Computed values

Task: estimate the PBEsol result for SrCa2As2 (P-3m1) (remark: without LO-TO splitting).
Answer: highest zone-center phonon frequency 216 cm⁻¹

Q: What does rVV10 give for C₃₀H₃₆Br₂N₂O₄ (P1̄) (at 0.5 gigapascals) (remark: doubtful: the cell isn't fully relaxed; without LO-TO splitting)?
A: The highest zone-center phonon frequency is 3126 cm⁻¹.

Task: estimate the PBEsol result for Ge4SSe3 (P4/mmm) (remark: without LO-TO splitting).
Answer: highest zone-center phonon frequency 193 cm⁻¹

Task: estimate the r2SCAN result for Al1 Co1 Ru1 Ti1 (Pmmm) (remark: without LO-TO splitting).
Answer: highest zone-center phonon frequency 397 cm⁻¹

Q: What does vdW-DF-cx give for PtIn3 (I4/mmm) (remark: without LO-TO splitting)?
A: The highest zone-center phonon frequency is 153 cm⁻¹.

Task: estimate the GFN1-xTB (tight binding) result for Sn3Si4Ge7 (R3m) (R3m order with 29% unlike pairs) (remark: without LO-TO splitting).
Answer: highest zone-center phonon frequency 345 cm⁻¹

Task: estimate the PET-MAD-S 1.6 (machine-learned potential) result for Ga3AlNP3 (R3m) (remark: without LO-TO splitting).
Answer: highest zone-center phonon frequency 607 cm⁻¹

Task: estimate the LDA result for Al1 Co1 Ru1 W1 (Pmmm) (remark: without LO-TO splitting).
Answer: highest zone-center phonon frequency 378 cm⁻¹

Q: What does PET-OMat-S (machine-learned potential) give for Cr1 Ni2 Rh1 (P4/mmm) (remark: without LO-TO splitting)?
A: The highest zone-center phonon frequency is 254 cm⁻¹.

Q: What does SevenNet-l3i5 (machine-learned potential) give for Re2IrNi3Ga2 (P-4m2) (remark: doubtful: it relaxed to a cell whose proportions differ from the given one's by over 8%; without LO-TO splitting)?
A: The highest zone-center phonon frequency is 229 cm⁻¹.

Q: What does MACE-MPA-0 (machine-learned potential) give for Ag1 Al1 Ni1 Ta1 (F4̄3m) (remark: without LO-TO splitting)?
A: The highest zone-center phonon frequency is 248 cm⁻¹.

Q: What does MACE-MPA-0+D3(BJ) (machine-learned potential) give for C28H18N2O2 (P21/c) (at 1.5 GPa) (remark: without LO-TO splitting)?
A: The highest zone-center phonon frequency is 3369 cm⁻¹.
Experimentally, C28H18N2O2 (P21/c) at ambient pressure has a highest zone-centre phonon of 3376 cm⁻¹ (powder, infrared absorption in KBr).

Task: estimate the PET-OMat-S (machine-learned potential) result for Al1 Bi1 Te1 (Pnma) (remark: doubtful: it relaxed to a cell whose proportions differ from the given one's by over 8%; without LO-TO splitting).
Answer: highest zone-center phonon frequency 312 cm⁻¹

Q: What does vdW-DF-C09 give for Fe1 Ni1 Pd2 (P2/m) (remark: without LO-TO splitting)?
A: The highest zone-center phonon frequency is 280 cm⁻¹.

Q: What does EAM (force field) give for Fe2CoPt (P-6m2) (remark: without LO-TO splitting)?
A: The highest zone-center phonon frequency is 280 cm⁻¹.

Q: What does MACE-MPA-0 (machine-learned potential) give for Hf1 Ni4 Si4 Ti1 (Cmmm) (remark: without LO-TO splitting)?
A: The highest zone-center phonon frequency is 482 cm⁻¹.

Task: estimate the PET-OMAD-S (machine-learned potential) result for In5AlP4Sb2 (Pm) (remark: without LO-TO splitting).
Answer: highest zone-center phonon frequency 407 cm⁻¹

Task: estimate the PET-MAD-S 1.6 (machine-learned potential) result for Pb6 S5 Se4 Te1 Zn4 (Pm) (remark: without LO-TO splitting).
Answer: highest zone-center phonon frequency 297 cm⁻¹

Task: estimate the EAM (force field) result for Pt2AgCu2 (I4mm) (remark: without LO-TO splitting).
Answer: highest zone-center phonon frequency 228 cm⁻¹

Q: What does MACE-MPA-0 (machine-learned potential) give for C1 Sb1 Sc6 (R3̄) (remark: doubtful; without LO-TO splitting)?
A: The highest zone-center phonon frequency is 433 cm⁻¹.

Task: estimate the r2SCAN result for As2 Sr3 (Fdd2) (remark: without LO-TO splitting).
Answer: highest zone-center phonon frequency 172 cm⁻¹

Q: What does HSE06+D3(BJ) give for C14H16Ag2N6O8 (P-1) (at 4 GPa) (remark: without LO-TO splitting)?
A: The highest zone-center phonon frequency is 3290 cm⁻¹.

Q: What does optB88-vdW give for SrHOBr (P63mc) (remark: without LO-TO splitting)?
A: The highest zone-center phonon frequency is 3499 cm⁻¹.

Task: estimate the PBEsol result for Ac1 Fe1 H6 K1 (P3m1) (remark: without LO-TO splitting).
Answer: highest zone-center phonon frequency 1674 cm⁻¹